DFT results

BaPd2S4 [P21/m] / GLLB-SC / calculated Eg (direct) 1.798 eV
orthorhombic O [Pnnm] / rev-vdW-DF2 (remark: doubtful) / hole conductivity effective mass (directional harmonic mean) 4.604 m₀
tetragonal LaVO₄ / CHGNet 0.3.0 (machine-learned potential) / cell volume per atom 15.6 Å3/atom [observed: LaVO4 (P21/c): volume 13.91 Å³/atom (diffraction)]
orthorhombic MnCoNi₂ [Pmmm] / r²SCAN+rVV10 / net spin moment 0.00 μ_B/atom
tetragonal Ti₃NiRh₂ [P4/mmm] / GGA-PBEsol / density of states within about 0.2 eV of the Fermi energy 1.268 states/eV per atom
Ba2BiTaO6 [R-3], +1.2% shear strain between [1-100] and [0001] / GGA-PBEsol / me* 0.48 m₀
orthorhombic ordered Cd₀.₂₅Mg₀.₇₅Te [Pmm2] / HSE / formation energy per atom -0.92 eV/atom
tetragonal TaTi [P4/nmm], +1.5% biaxial strain in the (100) plane / r²SCAN / density of states within about 0.2 eV of the Fermi energy 1.761 states/eV per atom / average vF 3.316 10⁵ m/s / E_strain 3.631 meV/atom / average in-plane normal stress (+ tensile, − compressive) 2.214 GPa
rhombohedral In₂AsPO₆ [R3m] / HSE / formation energy per atom -1.55 eV/atom
orthorhombic Nb₇In [Cmmm], at 3 GPa / GGA-PBEsol / calculated E_gap 0.00 eV
ZnHg5S2Te4 [P3m1] / PET-OMat-S (machine-learned potential) / cell volume per atom 32.3 Å3/atom
Hf3CdC2 [P63/mmc], +1.6% biaxial strain in the (11-20) plane / GGA-PBEsol / cell volume per atom 15.9 Å3/atom
NbZrW2C4 [Imma], Imma order with 62% unlike pairs / HSE / calculated E_gap 0.00 eV
tetragonal Ru₂Al₃ [I4/mmm], at 7.5 GPa / GGA-PBEsol / cell volume per atom 13.0 Å3/atom
rhombohedral CsRbSn₂O₃ [R3̄m], +3.6% shear strain between [1-100] and [0001] / HSE / calculated Eg (direct) 1.819 eV / hole conductivity effective mass (directional harmonic mean) 0.271 m₀ / E_strain 1.455 meV/atom / shear component of the stress tensor 0.505 GPa
Ti8PdAuZn2 [I4/mmm] / r²SCAN+rVV10 / formation energy per atom -0.32 eV/atom
orthorhombic BaSrPb₄O₆ [Amm2] / HSE / calculated Eg (direct) 2.266 eV / hole conductivity effective mass (directional harmonic mean) 0.483 m₀
MgBePbGeAs4 [C2] / rev-vdW-DF2 (remark: doubtful: it includes the strain energy of another functional's geometry) / formation energy per atom -0.10 eV/atom
rhombohedral ordered In₀.₆Al₀.₄Sb [R3m] / GGA-PBEsol / formation energy per atom -0.07 eV/atom
TaNb2Si6 [P1] / r²SCAN+rVV10 / cell volume per atom 14.4 Å3/atom
rhombohedral IrPdGe₂Si₂ [R3̄m] / r²SCAN / mass density 8.345 g/cm^3 / mean nearest-neighbour (NN) spacing 2.516 Å / cell length a 4.130 Å / cell parameter along the c axis 20.21 Å / mean bond length between the Pd site and its 8 nearest neighbours 2.534 Å
tetragonal VRuPd₂ [P4/mmm], on the lattice of VRuCo2 / TM / density of states within about 0.2 eV of the Fermi energy 0.688 states/eV per atom / average vF 3.742 10⁵ m/s
monoclinic Al₅N₃As₂ [C2] / r²SCAN / GH 77.11 GPa / Hill-averaged Young's modulus 194.4 GPa / Hill-averaged Poisson ratio 0.261 / hardness (Vickers, empirical estimate) 11.64 GPa / polycrystalline longitudinal sound velocity 7.920 km/s
rhombohedral Li₂MgCoN₂ [R3m] / HSEsol (remark: not the ground state; doubtful) / calculated E_gap 0.94 eV